| formula | space group | method | result | lab value |
|---|---|---|---|---|
| orthorhombic silver gallium diselenide | - | hybrid DFT (HSE06) | density 5.525 g/cm³; mean distance to the nearest neighbour 2.474 Å; lattice constant a 7.021 Å; lattice constant b 8.444 Å; lattice constant c 6.805 Å; mean distance from Ga to its 4 nearest neighbours 2.426 Å | AgGaSe2 (I-42d): density 5.71 g/cm³ (single crystal); AgGaSe2 (Pna21): a = 6.824, b = 8.346, c = 6.669 Å (nanostructure, powder XRD, on the paper's own axes) |
| ordered Ba1.5Sr0.5Si3 | Amm2 | DFT (r2SCAN) | density 4.137 g/cm³; mean distance to the nearest neighbour 2.802 Å; lattice constant a 4.064 Å; lattice constant b 5.078 Å; lattice constant c 25.99 Å; mean distance from Sr to its 7 nearest neighbours 3.366 Å | - |
| Cu8GaSiGe | Imm2 | DFT (r2SCAN) | density 8.144 g/cm³; mean distance to the nearest neighbour 2.439 Å; lattice constant a 3.868 Å; lattice constant b 6.248 Å; lattice constant c 11.45 Å; mean distance from Ge to its 10 nearest neighbours 2.525 Å | - |
| Bi2Sr2Ba | P-3m1 | DFT (PBEsol) | density 5.904 g/cm³; mean distance to the nearest neighbour 3.437 Å; lattice constant a 5.713 Å; mean distance from Sr to its 11 nearest neighbours 3.834 Å; mean distance from Ba to its 11 nearest neighbours 3.824 Å | - |
| Pd7SnPb7 | Pm | DFT (r2SCAN) | density 11.64 g/cm³; mean distance to the nearest neighbour 2.805 Å; lattice constant a 5.752 Å; lattice constant b 4.360 Å; lattice constant c 13.40 Å; β of the conventional cell 100.8 ° | - |
| Al3RaBa2Si3H3 | R3 | hybrid DFT (HSE06) | density 4.327 g/cm³; mean distance to the nearest neighbour 2.144 Å; lattice constant a 7.485 Å; lattice constant c 15.87 Å; mean distance from Ra to its 3 nearest neighbours 2.645 Å; mean distance from Ba to its 3 nearest neighbours 2.570 Å | - |
| ordered CdTe0.25Se0.75 | P-43m | DFT (r2SCAN) | density 5.555 g/cm³; mean distance to the nearest neighbour 2.689 Å; lattice constant a 6.244 Å; mean distance from Se to its 4 nearest neighbours 2.674 Å; mean distance from Te to its 4 nearest neighbours 2.797 Å | - |
| Sn4Ge4SeS7 | P1 | r2SCAN+rVV10 | density 4.783 g/cm³; mean distance to the nearest neighbour 2.485 Å; lattice constant a 4.474 Å; lattice constant b 7.591 Å; lattice constant c 10.93 Å; mean distance from S to its 3 nearest neighbours 2.542 Å | - |
| ordered Hf2.5Zr0.5C2N | C2/m | DFT (r2SCAN) | density 11.96 g/cm³; mean distance to the nearest neighbour 2.277 Å; lattice constant a 16.95 Å; lattice constant b 3.259 Å; lattice constant c 5.648 Å; β of the conventional cell 109.5 ° | - |
| Pt2Pd4LaSb | P-4m2 | DFT (r2SCAN) | density 12.75 g/cm³; mean distance to the nearest neighbour 2.842 Å; mean distance from Pd to its 12 nearest neighbours 2.917 Å; mean distance from Pt to its 12 nearest neighbours 2.917 Å | - |
| CoPt2Ni9 | P-3m1 | DFT (r2SCAN) | density 11.71 g/cm³; mean distance to the nearest neighbour 2.506 Å; lattice constant a 5.075 Å; lattice constant c 6.216 Å; mean distance from Pt to its 12 nearest neighbours 2.548 Å; mean distance from Co to its 12 nearest neighbours 2.518 Å | - |
| Al2InTlPo4 | I422 | DFT (PBEsol) | density 8.062 g/cm³; mean distance to the nearest neighbour 2.923 Å; lattice constant a 8.517 Å; lattice constant c 6.866 Å; mean distance from Tl to its 10 nearest neighbours 3.543 Å; mean distance from In to its 10 nearest neighbours 3.543 Å | - |
| GeAs5 | C2/m | DFT (PBEsol) | density 6.398 g/cm³; mean distance to the nearest neighbour 2.668 Å; lattice constant a 11.38 Å; lattice constant b 3.788 Å; lattice constant c 6.585 Å; β of the conventional cell 125.1 ° | - |
| In4MnMgSe5S3 | P1 | DFT (PBEsol) | density 5.107 g/cm³; mean distance to the nearest neighbour 2.561 Å; lattice constant a 7.754 Å; lattice constant b 7.765 Å; lattice constant c 7.769 Å; mean distance from S to its 4 nearest neighbours 2.586 Å | - |
| WTa2ZrC4 | C2/m | DFT (r2SCAN) | density 12.57 g/cm³; mean distance to the nearest neighbour 2.210 Å; lattice constant a 10.53 Å; lattice constant b 3.168 Å; lattice constant c 5.508 Å; β of the conventional cell 99.99 ° | - |
| RuSrBa2O5 | Immm | DFT (PBEsol) | density 6.441 g/cm³; mean distance to the nearest neighbour 2.226 Å; lattice constant a 3.755 Å; lattice constant b 6.003 Å; lattice constant c 12.43 Å; mean distance from Ba to its 7 nearest neighbours 2.654 Å | - |